Computed values

Within PW91, Ga1 N1(10-10) surface (8.4 Å film) is found to have an electron affinity χ of 4.26 eV. Experimentally, the (10-10) surface of Ga1 N1 (P63mc) has an electron affinity of 4.06 eV ((10-10) face, scanning tunnelling spectroscopy in vacuum).

ordered Sn0.5Si0.5O2(100) surface in Pmn21, #31 (5.9 Å film) was studied in HSE06@PBE, where its electron affinity χ equals 5.79 eV.

Within DFT-HSE06, the (010) surface of In4AlAs2Sb3 in Cm (6.7 Å film) is found to have a calculated Eg^dir of 1.140 eV.

vacancy-ordered double perovskite Cs2SnCl6(110) surface (7.3 Å film) was studied in HSE06@PBE, where its ionization energy equals 8.18 eV.

A neutral selenium-on-sulfur antisite defect (site 2 of 3) in Pb6 S5 Se1 in P-3m1, #164 (36-atom cell) was studied in DFT (LDA), where its calculated energy separation between the highest filled and lowest empty states equals 0.123 eV.

Ga3 N1 O3(0001) surface in P63/m, #176 (6.2 Å film) was studied in SevenNet-0 (machine-learned potential), where its specific surface energy equals 0.95 J/m2.

The (100) surface of SnGeO4 in Cmmm (9.7 Å film) was studied in SevenNet-l3i5 (machine-learned potential), where its specific surface energy equals 1.00 J/m2.

Within r2SCAN+D3(BJ), Li1 P1 Zn1 in F-43m, #216 is found to have an E_form of -0.67 eV per atom.

Cr1 Fe2 Ni1 Ti4(11-20) surface in R3m, #160 (4.2 Å film) was studied in DFT-PBE (remark: doubtful), where its E_vac − EF equals 4.17 eV.

ordered Zn0.5Cd0.5Te in I-42d, #122 was studied in DFT-PBEsol, where its lattice parameter a equals 6.295 Å and its c equals 12.47 Å.

Within DFT-PBE, substitutional zirconium on the titanium site (next to 4 C and 2 N) in C1 N1 Ti2 in P4/mmm, #123 (1 in 16) is found to have a ΔE_sub of 0.63 eV.

Mn substituting for Ni in Fe3Ni in Fm-3m (1 in 8) was studied in DFT-PBEsol, where its lattice parameter a equals 5.621 Å, its average bond length at the dopant site (8 nearest neighbors) equals 2.417 Å and its relative variation of the volume per atom equals -0.332 %.

Within DFT (LDA), a neutral Y vacancy in YB6 in Pm-3m (28-atom cell) is found to have a near-Fermi-level density of states (DOS, window half-width ≈ 0.4 eV) of 0.062 states/eV per atom.

A (111) film of CaCl2 (about 8 Å thick, with Br for the outermost Cl) was studied in PBE+D3, where its electron affinity χ equals 2.43 eV.

Within DFT-PBE, a (11-20) film of LaCuO2 (about 8 Å thick) is found to have an electron affinity χ of 1.59 eV.

In3GaP4 in P1 was studied in DFT-PBE, where its V/N equals 25.0 Å3/atom.

A neutral vacant cadmium site in Be1 Cd1 P4 Si2 in I-4, #82 (32-atom cell) was studied in DFT-PBE, where its average outward breathing displacement of the defect's nearest neighbours equals -0.116 Å and its largest displacement of a host atom equals 0.130 Å.

Within HSE06@PBE, the (110) surface of vacancy-ordered double perovskite Cs2PtBr6 in Fm-3m (7.5 Å film) is found to have a calculated Eg^dir of 2.731 eV. When bulk Cs2PtBr6 (Fm-3m) is measured, the optical gap is 1.88 eV (powder).

Ca4SeS3 in Pm-3m was studied in DFT (LDA) (remark: doubtful: it includes the strain energy of another functional's geometry), where its alloy formation enthalpy from the Fm-3m parent compounds CaS and CaSe equals 12.72 meV per atom.

A neutral vacant zinc site in B2 ZnAu in Pm-3m, #221 (32-atom cell) was studied in DFT-r2SCAN, where its near-Fermi-level density of states (DOS, window half-width ≈ 0.4 eV) equals 0.236 states/eV per atom.

Within revPBE, Cu4 Pt1(10-11) surface in R-3m, #166 (4.5 Å film) is found to have an E_vac − EF of 4.52 eV.

C40 NbSi2(0001) surface in P6222, #180 (6.6 Å film) was studied in DFT-PBEsol, where its avg. NN distance rNN equals 2.578 Å, its distance between the top and bottom atomic planes of the slab equals 4.452 Å and its shortest interatomic distance equals 2.552 Å.

Within DFT-PBEsol, Ge2 N4 O2 Si1 Ti1 in P1, #1 is found to have a relative permittivity εr (electronic contribution, averaged over directions) of 4.387.

Within DFT-PBEsol, Hf1 N3 Ti1 Zr1(010) surface in Imm2, #44 (6.7 Å film) is found to have a near-Fermi-level density of states (DOS, window half-width ≈ 0.2 eV) of 0.349 states/eV per atom.